SiGe (space group R-3m), (11-20) surface, 5.9 Å film, hydrogen-capped; PBE; ionization energy 4.7 eV
CuPt-ordered Ga2PAs (space group R3m), (11-20) surface, 5.9 Å film; HSE06@PBE; ionization energy 5.6 eV
AlB2N2P (space group Imm2), (100) surface, 5.3 Å film; PBE+D3; ionization energy 4.5 eV
CrSiTe3 (space group R-3), sheet, 1 layer; r2SCAN+D3(BJ); ionization energy 5.2 eV
(010)-oriented Al₂GaInP₄ surface (space group Cm), 9.8 Å thick layer; r2SCAN; ionization energy 5.8 eV
CdZnSSe (space group P3m1), (11-20) surface, 6.1 Å film; LDA; ionization energy 6.1 eV
AlAs₃GaIn, (100) surface slab, film thickness ca. 8 Å, Miller indices {100} referred to the underlying tetragonal lattice; r2SCAN+D3(BJ); ionization energy 5.3 eV
(110)-oriented zincblende OZn surface, 8.2 Å thick layer; PBE; ionization energy 6.0 eV; vs measured: OZn (P63mc): ionisation energy = 7.92 eV
(0001)-oriented α-quartz O₂Si surface, 9.2 Å thick layer; HSE06@PBE; ionization energy 9.8 eV; vs measured: O2Si (amorphous): ionisation energy = 9.4 eV
Cd2V2O7 (space group C2/m), (110) surface, 10.9 Å film; PBEsol; ionization energy 7.2 eV
GaS (space group R-3m), two-dimensional crystal, 1-layer-thick film; rev-vdW-DF2; ionization energy 6.4 eV; vs measured: GaS (P63/mmc): ionisation energy = 6.5 eV
O₄PbSn₃ (space group Amm2), two-dimensional crystal, 1-layer-thick film; HSE06@PBE (remark: doubtful); ionization energy 5.3 eV
wurtzite InN (space group P63mc), (11-20) surface, 10.7 Å film; r2SCAN0; ionization energy 6.3 eV
(010)-oriented Br₃CuRb surface (space group Pbcn), 18.3 Å thick layer; r2SCAN (remark: not the ground state); ionization energy 5.4 eV
(10-10)-oriented wurtzite AlN surface (space group P6₃mc), 5.4 Å thick layer; PBEsol; ionization energy 5.8 eV; vs measured: AlN (P63mc): ionisation energy = 9.5 eV (air-exposed epitaxial film, unchanged after sputter and anneal, synchrotron ARUPS)
(10-10)-oriented wurtzite CdS surface, 7.3 Å thick layer; revPBE; ionization energy 5.9 eV; vs measured: CdS (P63mc): ionisation energy = 7.26 eV (photoemission)